Simulation summary

Calculations on EuOCl [R-3m] with HISS yield a largest on-site spin moment of 5.949 Bohr magnetons.

With r²SCAN, we obtain for Mn2CoAl [F-43m] (+1.5% biaxial strain in the (110) plane) (remark: doubtful: the run may have ended in a false, metastable or unconverged electronic or spin state) a largest on-site spin moment of 3.677 Bohr magnetons.

With WC, we obtain for Ba2LaRuO6 [R-3] (remark: not the ground state) a largest on-site spin moment of 1.859 Bohr magnetons. Experimentally, Ba2LaRuO6 (P-1) has an ordered moment of 1.96 μB (powder, for Ru, neutron diffraction).

Calculations on rhombohedral AuCrSe<sub>2</sub> [R3m] with mTASK yield a largest on-site spin moment of 3.561 Bohr magnetons.

Calculations on cubic MnTiF<sub>6</sub> [Fm-3m] (+1% [111] uniaxial strain) with HSE06 yield a largest on-site spin moment of 4.477 Bohr magnetons, an energy relative to the unstrained structure of 0.206 meV atom⁻¹ and a uniaxial normal stress (compression negative) of 0.431 GPa.

Calculations on trigonal ZrVI<sub>6</sub> [P-31m] (external pressure of 8 GPa) with PBEsol0 (remark: not the ground state) yield a largest on-site spin moment of 2.616 Bohr magnetons.

With AM05, we obtain for eskolaite (Cr<sub>2</sub>O<sub>3</sub>) (remark: not the ground state) a largest on-site spin moment of 2.928 Bohr magnetons. As measured, it has an ordered moment of 2.76 μB (corundum, for Cr).

Calculations on SrCuO6I [P312] (+1.5% uniaxial strain along [1-100], other dimensions held) with optB88-vdW+U yield a largest on-site spin moment of 0.892 Bohr magnetons.

With HISS, we obtain for tetragonal AgCuAsO<sub>4</sub> [I-4] (shear strain of +1.5% between the [100] and [001] directions) (remark: doubtful: it relaxed to a cell whose proportions differ from the given one's by over 8%) a largest on-site spin moment of 0.823 Bohr magnetons, an energy relative to the unstrained structure of 0.202 meV atom⁻¹ and a shear stress component of 0.304 GPa.

Calculations on tetragonal WPt<sub>2</sub>Ni [P4/mmm] with WC (remark: doubtful: the smearing may have much effect on the result) yield a largest on-site spin moment of 0.000 Bohr magnetons.

Calculations on rhombohedral CaMnF<sub>6</sub> [R-3] (+1.5% biaxial strain parallel to (0001)) with HISS yield a largest on-site spin moment of 2.651 Bohr magnetons.

Calculations on rhombohedral Au<sub>2</sub>RuBr<sub>6</sub> [R-3] with r²SCAN yield a largest on-site spin moment of 0.692 Bohr magnetons.

With HSE06, we obtain for CdNiC2O6 [R-3] (+1% biaxial strain in the (0001) plane) a largest on-site spin moment of 1.781 Bohr magnetons, an energy relative to the unstrained structure of 1.532 meV atom⁻¹ and an avg. in-plane stress (+ = tension) of 2.382 GPa.

With HSE06, we obtain for rhombohedral LaCrO3 (remark: not the ground state) a largest on-site spin moment of 2.412 Bohr magnetons. As measured, LaCrO3 (perovskite, Pnma) has an ordered moment of 2.8 μB (for Cr).

With r²SCAN+rVV10, we obtain for NiC2N2SeS [Cm] (+1.5% uniaxial strain along [010]) a largest on-site spin moment of 1.467 Bohr magnetons, an energy relative to the unstrained structure of 0.508 meV atom⁻¹ and a uniaxial normal stress (compression negative) of 0.651 GPa.

Calculations on triclinic Cu<sub>3</sub>V<sub>2</sub>O<sub>8</sub> [P-1] with HSE06 yield a largest on-site spin moment of 0.761 Bohr magnetons.

Calculations on trigonal ScIrCoO<sub>6</sub> [P312] (with the lattice vectors of LaIrCoO<sub>6</sub>) with HSE06 yield a largest on-site spin moment of 1.200 Bohr magnetons.

Calculations on cubic Ni<sub>4</sub>SnSiO<sub>8</sub> [F-43m] with HSE06 yield a largest on-site spin moment of 1.733 Bohr magnetons.

Calculations on tetragonal YFe<sub>2</sub>GeSi [I4mm] (+1.5% biaxial strain parallel to (001)) with r²SCAN+SOC (remark: doubtful: the cells may be in different spin or electronic states, so their differences needn't come from the stated change) yield a largest on-site spin moment of 1.807 Bohr magnetons and a maximum absolute local orbital moment of 0.039 Bohr magnetons.

With MS0, we obtain for rhombohedral KRhF<sub>6</sub> [R-3] (external pressure of 10 GPa) a largest on-site spin moment of 1.211 Bohr magnetons.

With HSE06, we obtain for rhombohedral KErS<sub>2</sub> [R-3m] (remark: not the ground state) a largest on-site spin moment of 2.998 Bohr magnetons.

Calculations on monoclinic CaMnTe<sub>2</sub>O<sub>8</sub> [C2/m] with optB88-vdW yield a largest on-site spin moment of 2.629 Bohr magnetons.

With PBE0, we obtain for tetragonal Na<sub>2</sub>MnSnS<sub>4</sub> [I-4] a largest on-site spin moment of 4.466 Bohr magnetons.

Calculations on triclinic Co<sub>3</sub>Nb<sub>2</sub>O<sub>8</sub> [P-1] with BEEF-vdW yield a largest on-site spin moment of 2.574 Bohr magnetons.

With vdW-DF2, we obtain for Sr2MnSeO6 [I4/m] (remark: not the ground state) a largest on-site spin moment of 2.711 Bohr magnetons.

With PBEsol+U, we obtain for monoclinic Ag<sub>2</sub>AuCoO<sub>4</sub> [Pm] a largest on-site spin moment of 1.747 Bohr magnetons.

Calculations on rhombohedral GdAgO<sub>2</sub> [R-3m] with r²SCAN yield a largest on-site spin moment of 6.915 Bohr magnetons.

With HSE06+D3(BJ), we obtain for orthorhombic VOCl [Pmmn] a largest on-site spin moment of 1.649 Bohr magnetons. As measured, it has an ordered moment of 1.48 μB (orthorhombic, for V, 4 K).

With PBEsol+D3(BJ)+U, we obtain for monoclinic C<sub>2</sub>CuN<sub>2</sub>S<sub>2</sub> [P2<sub>1</sub>/c] a largest on-site spin moment of 0.468 Bohr magnetons. When C2CuN2S2 (P-1) is measured, the ordered moment is 0.3 μB (for Cu, at 1.4 K, by neutron diffraction, on a powder).

Calculations on monoclinic NiV<sub>2</sub>O<sub>6</sub> [C2/m] with PBEsol+U yield a largest on-site spin moment of 1.775 Bohr magnetons.

Calculations on rhombohedral NaGdSe<sub>2</sub> [R-3m] with BLYP+U yield a largest on-site spin moment of 6.865 Bohr magnetons.

Calculations on trigonal ZrMn<sub>2</sub>O<sub>6</sub> [P-31m] (external pressure of 5 GPa) with HSE06 (remark: not the ground state) yield a largest on-site spin moment of 2.688 Bohr magnetons.